Simulation summary

formula  space group  system  theory  result  observed
fluorite-type strontium dichloride  Fm-3m, no. 225  -  r2SCAN+rVV10  bulk modulus 40 GPa  bulk modulus 36.2 GPa
half-Heusler SnCoNb(110) surface  -  NSP calculation  r²SCAN  surface energy 2.29 J/m²  -
Eu3Ir4Ge4  I-43m  -  r²SCAN  density 11.25 g/cm³; energy above competing phases 9 meV/atom; cohesive energy 5.37 eV/atom; states at Fermi level 0.81 per eV per atom  -
monoclinic indium pyrosilicate (In2Si2O7)  C2/m, no. 12  -  the RPA on the volume (on r2SCAN's orbitals)  volume by the RPA 11.98 Å³ per atom  volume 11.89 Å³/atom (300 K, diffraction)
monoclinic Ru2Bi5O12  C2/m, no. 12  double counting: fixed, bands: r2scan, kelvin: 600  r2SCAN+DMFT at 600 K with a fixed double counting, paramagnetic  paramagnet's gap by DMFT 0.0 eV; largest instantaneous local moment along one axis by DMFT 1.84 μB  -
tetragonal RuLu2  I4/mcm, no. 140  -  r²SCAN  volume 22.4 Å³ per atom  -
O'3-NaNiO2  C2/m  -  HSE  calculated least direct gap 2.34 eV  -
rhombohedral dichromium trisulfide  -  -  HSE  calculated least direct gap 1.40 eV  band gap 0.98 eV (powder, UV-Vis absorption)
cubic MgLu2Te4  Fd-3m, no. 227  -  r2SCAN0  calculated least direct gap 2.32 eV; calculated band gap with spin-orbit coupling 1.99 eV; density 6.22 g/cm³; energy above competing phases -5 meV/atom  -
monoclinic RbBSe3  P21/c, no. 14  -  HSE  calculated band gap 2.53 eV  -
orthorhombic RuY3O7  Amm2, no. 38  -  r²SCAN  net magnetic moment 0.00 μB per atom  -
hexagonal Ni2Co3Y(21-31) surface  P6/mmm, no. 191  -  r²SCAN  surface energy 2.09 J/m²  -